Task: estimate the DFT-r2SCAN result for BaAuAgGe2 (I-4m2).
Answer: phonon contribution to the basal-plane electrical resistivity at 300 K 27.47 μΩ-cm, e-ph resistivity at 300 K (I ∥ c) 14.17 μΩ-cm, λe-ph 0.495 and mean free path of electrons at 300 K 7.525 nm

Task: estimate the DFT-PBEsol result for ZrHfN2 (R-3m).
Answer: phonon contribution to the basal-plane electrical resistivity at 300 K 12.11 μΩ-cm, e-ph resistivity at 300 K (I ∥ c) 14.18 μΩ-cm, λe-ph 0.681 and mean free path of electrons at 300 K 5.905 nm

Task: estimate the DFT-r2SCAN result for PdCuSb2 (#164).
Answer: phonon contribution to the basal-plane electrical resistivity at 300 K 11.76 μΩ-cm, e-ph resistivity at 300 K (I ∥ c) 16.67 μΩ-cm, λe-ph 0.478 and mean free path of electrons at 300 K 8.880 nm

Task: estimate the DFT-r2SCAN result for Nb2AuC (#160).
Answer: phonon contribution to the basal-plane electrical resistivity at 300 K 36.31 μΩ-cm, e-ph resistivity at 300 K (I ∥ c) 45.35 μΩ-cm, λe-ph 0.844 and mean free path of electrons at 300 K 2.738 nm

Q: What does DFT-r2SCAN give for SrRuGa (P4/nmm)?
A: The phonon contribution to the basal-plane electrical resistivity at 300 K is 38.91 μΩ-cm, the e-ph resistivity at 300 K (I ∥ c) is 107.1 μΩ-cm, the λe-ph is 0.431 and the mean free path of electrons at 300 K is 4.436 nm.

Task: estimate the DFT-PBEsol result for HfMoP (#189) (cell parameters taken from HfTiP).
Answer: phonon contribution to the basal-plane electrical resistivity at 300 K 66.99 μΩ-cm, e-ph resistivity at 300 K (I ∥ c) 48.06 μΩ-cm, λe-ph 0.217 and mean free path of electrons at 300 K 6.125 nm

Q: What does DFT-r2SCAN give for Ag (Fm-3m) (-0.8% uniaxial strain along [111])?
A: The phonon contribution to the basal-plane electrical resistivity at 300 K is 1.767 μΩ-cm, the e-ph resistivity at 300 K (I ∥ c) is 1.733 μΩ-cm, the λe-ph is 0.140 and the mean free path of electrons at 300 K is 49.97 nm.
Experimentally, unstrained Ag (Fm-3m) has a resistivity of 1.6 μΩ cm (300 K) and an electron–phonon coupling constant of 0.11 (tunnelling). Experimentally, unstrained Ag (cubic, Fm-3m) has a resistivity of 1.59 μΩ cm (293 K).

Q: What does DFT-r2SCAN give for Ti3C2Si (P63/mmc)?
A: The phonon contribution to the basal-plane electrical resistivity at 300 K is 17.32 μΩ-cm, the e-ph resistivity at 300 K (I ∥ c) is 23.32 μΩ-cm, the λe-ph is 0.373 and the mean free path of electrons at 300 K is 8.931 nm.
Experiment gives it a resistivity of 22 μΩ cm (295 K) and a resistivity of 22 μΩ cm (312 MAX phase, 300 K).

Task: estimate the DFT-r2SCAN result for MgZnSn (P63mc).
Answer: phonon contribution to the basal-plane electrical resistivity at 300 K 29.19 μΩ-cm, e-ph resistivity at 300 K (I ∥ c) 28.55 μΩ-cm, λe-ph 0.483 and mean free path of electrons at 300 K 8.533 nm

Q: What does DFT-r2SCAN give for Pd5InGe (#123)?
A: The phonon contribution to the basal-plane electrical resistivity at 300 K is 7.714 μΩ-cm, the e-ph resistivity at 300 K (I ∥ c) is 6.822 μΩ-cm, the λe-ph is 0.172 and the mean free path of electrons at 300 K is 20.71 nm.

Task: estimate the DFT-PBEsol result for LiCu6Ge (#187) (cell parameters taken from PdCu6Ge).
Answer: phonon contribution to the basal-plane electrical resistivity at 300 K 11.97 μΩ-cm, e-ph resistivity at 300 K (I ∥ c) 7.259 μΩ-cm, λe-ph 0.340 and mean free path of electrons at 300 K 12.31 nm

Task: estimate the DFT-r2SCAN result for ZrTi3Cu4 (#99).
Answer: phonon contribution to the basal-plane electrical resistivity at 300 K 22.00 μΩ-cm, e-ph resistivity at 300 K (I ∥ c) 29.30 μΩ-cm and mean free path of electrons at 300 K 5.377 nm

Task: estimate the DFT-r2SCAN result for Ti3SiN2 (#194) (cell parameters taken from Ti3GeN2).
Answer: phonon contribution to the basal-plane electrical resistivity at 300 K 51.82 μΩ-cm, e-ph resistivity at 300 K (I ∥ c) 66.35 μΩ-cm, λe-ph 0.553 and mean free path of electrons at 300 K 3.246 nm

Q: What does DFT-r2SCAN give for Ti3Ni3GeSi2 (P-62m) (remark: doubtful)?
A: The phonon contribution to the basal-plane electrical resistivity at 300 K is 173.1 μΩ-cm, the e-ph resistivity at 300 K (I ∥ c) is 76.32 μΩ-cm, the λe-ph is 0.347 and the mean free path of electrons at 300 K is 2.384 nm.

Task: estimate the DFT-r2SCAN result for ScYInGa (P4mm).
Answer: phonon contribution to the basal-plane electrical resistivity at 300 K 36.62 μΩ-cm, e-ph resistivity at 300 K (I ∥ c) 40.04 μΩ-cm, λe-ph 0.371 and mean free path of electrons at 300 K 5.680 nm

Task: estimate the DFT-PBEsol result for ScZrAu6 (P4/mmm) (on the lattice of ScZrRh6).
Answer: phonon contribution to the basal-plane electrical resistivity at 300 K 43.16 μΩ-cm, e-ph resistivity at 300 K (I ∥ c) 38.03 μΩ-cm, λe-ph 0.513 and mean free path of electrons at 300 K 3.292 nm